First-principles data

AgCdScI6 [P312] was studied in HSE06, where its calculated direct gap Eg^dir equals 2.59 eV. rhombohedral KMgRhF6 [No. 146] (NM calculation) was studied in rev-vdW-DF2, where its calculated direct gap Eg^dir equals 2.17 eV. Cs2LiInBi2 [Ibam] was studied in HSE06, where its calculated direct gap Eg^dir equals 0.89 eV. rhombohedral indium monosulfide [No. 160] was studied in r²SCAN+rVV10, where its calculated direct gap Eg^dir equals 1.21 eV. Measurements on InS (orthorhombic, Pnnm) find a smallest direct gap of 2.58 eV (single crystal, 10 K, optical absorption). Rb2CdGeO4 [I-4] was studied in HSE06, where its calculated direct gap Eg^dir equals 4.07 eV. triclinic Na2H4Te2O7 [No. 2] was studied in r²SCAN, where its calculated direct gap Eg^dir equals 4.23 eV. orthorhombic SrHgGeSe4 [No. 40] was studied in HSE06, where its calculated direct gap Eg^dir equals 2.06 eV. In experiments on it, the band gap is 2.42 eV (powder). monoclinic CsBi2ClF6 [No. 12] was studied in HSE06, where its calculated direct gap Eg^dir equals 5.96 eV. Within HSE06, LiCu2VO4 [P-42m] is found to have a calculated direct gap Eg^dir of 2.36 eV. TlAgCdSe2 [I-4m2] was studied in HSE06, where its calculated direct gap Eg^dir equals 1.57 eV. Within HSE06, trigonal antimony selenoiodide [No. 156] is found to have a calculated direct gap Eg^dir of 1.67 eV. tetragonal RhTaO4 [No. 113] was studied in HSE06, where its calculated direct gap Eg^dir equals 3.07 eV. Within HSE06, tetragonal zinc diphosphide [No. 96] is found to have a calculated direct gap Eg^dir of 0.58 eV. As measured, ZnP2 (black modification (type 2), P21/c) has a band gap of 1.6 eV (single crystal, 2 K, from D exciton series, E perpendicular to c). Within HSE06, NaNi2S3 [R-3m] is found to have a calculated direct gap Eg^dir of 1.38 eV. Within r²SCAN+D4, monoclinic NbSeBr [No. 12] is found to have a calculated direct gap Eg^dir of 0.79 eV. Within HSE06, tetragonal KCuMnSe2 [No. 119] is found to have a calculated direct gap Eg^dir of 2.70 eV.